First-principles data

When AgInO2 (R-3m) is measured, the band gap is 2.05 eV (3-layer polytype, powder, diffuse reflectance).
Task: estimate the HSE06@PBE result for 3R-silver indium oxide.
Answer: calculated largest spacing between adjacent energy levels near the Fermi level 1.405 eV and calculated occupied-unoccupied gap 1.405 eV

Q: What does WC give for a (001) film of ScN (about 14 Å thick, with Al for the outermost Sc)?
A: The calculated minimum direct band gap is 0.171 eV.